monoclinic Nb3VS10 [Pm] by PET-MAD-S 1.6+D3(BJ) (machine-learned potential) (remark: without LO-TO splitting) → highest-frequency Γ mode without LO–TO splitting 603 1/cm
tetragonal Sc2ZrAs3 [I4/mmm] by PET-OMat-S (machine-learned potential) (remark: without LO-TO splitting) → highest-frequency Γ mode without LO–TO splitting 245 1/cm
low quartz (silicon(IV) oxide) by r2SCAN+D3(BJ)-ATM (remark: without LO-TO splitting) → highest-frequency Γ mode without LO–TO splitting 1161 1/cm [experiment: highest zone-centre phonon 1157 cm⁻¹ (1.5 K, infrared reflectivity fit)]
orthorhombic C8O4S2 [Pnnm] by rVV10 (remark: without LO-TO splitting) → highest-frequency Γ mode without LO–TO splitting 1770 1/cm
orthorhombic MnFeSn [Pnma] by PBEsol (remark: without LO-TO splitting) → highest-frequency Γ mode without LO–TO splitting 259 1/cm
trigonal TiCo2NiSi5 [P3m1] by MACE-MPA-0 (machine-learned potential) (remark: without LO-TO splitting) → highest-frequency Γ mode without LO–TO splitting 351 1/cm
tetragonal HfCo4Ge3 [I4/mmm] by HSEsol (remark: doubtful: it relaxed to a cell whose proportions differ from the given one's by over 8%; without LO-TO splitting) → highest-frequency Γ mode without LO–TO splitting 252 1/cm
tetragonal Hf4NiGa [P4/mcc] by PBEsol (remark: without LO-TO splitting) → highest-frequency Γ mode without LO–TO splitting 248 1/cm
tetragonal Ag2ZnSiTe4 [I-4] by PET-OMat-S+D3(BJ) (machine-learned potential) (remark: without LO-TO splitting) → highest-frequency Γ mode without LO–TO splitting 336 1/cm
tetragonal K2ZnSnSe4 [I-42m] by r2SCAN (remark: without LO-TO splitting) → highest-frequency Γ mode without LO–TO splitting 252 1/cm
monoclinic Ti5Ir [C2/m] by PBEsol (remark: without LO-TO splitting) → highest-frequency Γ mode without LO–TO splitting 294 1/cm
cubic ZnCu7 [Fm-3m] by MACE-MPA-0 (machine-learned potential) (remark: without LO-TO splitting) → highest-frequency Γ mode without LO–TO splitting 231 1/cm
orthoenstatite-type magnesium metagermanate, -1.5% biaxial strain parallel to (001) by PBEsol (remark: without LO-TO splitting) → highest-frequency Γ mode without LO–TO splitting 900 1/cm [experiment: unstrained MgGeO3 (Pbca): highest zone-centre phonon 903 cm⁻¹ (powder, micro-Raman spectroscopy)]
Sc2BC2 [I4/mmm], +1.5% biaxial strain in the (001) plane by LDA (remark: without LO-TO splitting) → highest-frequency Γ mode without LO–TO splitting 1348 1/cm
tetragonal MnNi5In4 [P4/mmm] by PET-OMat-S (machine-learned potential) (remark: without LO-TO splitting) → highest-frequency Γ mode without LO–TO splitting 228 1/cm
rhombohedral Ti4MnSe8 [R-3m] by PET-OMat-S (machine-learned potential) (remark: without LO-TO splitting) → highest-frequency Γ mode without LO–TO splitting 301 1/cm
orthorhombic RuPd4IrSi3 [Amm2] by MACE-MPA-0 (machine-learned potential) (remark: without LO-TO splitting) → highest-frequency Γ mode without LO–TO splitting 376 1/cm
Cd2Al3GaTe8 [C2] by PET-OMAD-S (machine-learned potential) (remark: without LO-TO splitting) → highest-frequency Γ mode without LO–TO splitting 335 1/cm
Cs2HfCl4Br2 [C2/m] by PET-OMat-S (machine-learned potential) (remark: without LO-TO splitting) → highest-frequency Γ mode without LO–TO splitting 297 1/cm
tetragonal Tl2NbO3F [I4mm] by vdW-DF2 (remark: without LO-TO splitting) → highest-frequency Γ mode without LO–TO splitting 719 1/cm
tetragonal HfTi2Zn3 [P4/mmm] by PBEsol (remark: without LO-TO splitting) → highest-frequency Γ mode without LO–TO splitting 248 1/cm
trigonal Rh2Al2Sn [P-3m1] by PET-OMAD-S (machine-learned potential) (remark: without LO-TO splitting) → highest-frequency Γ mode without LO–TO splitting 332 1/cm
VIr4Co3 [I4/mmm] by PET-OMat-S (machine-learned potential) (remark: without LO-TO splitting) → highest-frequency Γ mode without LO–TO splitting 286 1/cm
monoclinic HfPd3Si4 [Pm] by PET-OMat-S (machine-learned potential) (remark: without LO-TO splitting) → highest-frequency Γ mode without LO–TO splitting 345 1/cm
trigonal Mg3Pd4Pb2 [P-3m1] by PBEsol (remark: without LO-TO splitting) → highest-frequency Γ mode without LO–TO splitting 266 1/cm
C5H4N2O2 [P21/m] by HSE06+D3(BJ) (remark: without LO-TO splitting) → highest-frequency Γ mode without LO–TO splitting 3261 1/cm
MgCdRh8Zn4Si2 [I4/mmm] by SevenNet-l3i5 (machine-learned potential) (remark: without LO-TO splitting) → highest-frequency Γ mode without LO–TO splitting 303 1/cm
Fe2Co5Zn [I4/mmm] by MACE-MPA-0 (machine-learned potential) (remark: without LO-TO splitting) → highest-frequency Γ mode without LO–TO splitting 253 1/cm
cubic BeCu3Te4 [P-43m] by PBEsol (remark: without LO-TO splitting) → highest-frequency Γ mode without LO–TO splitting 464 1/cm
MnRh5Co2 [I4/mmm] by MACE-MPA-0 (machine-learned potential) (remark: without LO-TO splitting) → highest-frequency Γ mode without LO–TO splitting 226 1/cm
tetragonal Nb4TiC4 [I4/m] by MACE-MPA-0 (machine-learned potential) (remark: without LO-TO splitting) → highest-frequency Γ mode without LO–TO splitting 708 1/cm
orthorhombic Mg2GeO4 (magnesium orthogermanate) [Cmc21] by rigid-ion Morse (force field) (remark: without LO-TO splitting) → highest-frequency Γ mode without LO–TO splitting 829 1/cm [experiment: Mg2GeO4 (Fd-3m): highest zone-centre phonon 777 cm⁻¹ (powder, Raman)]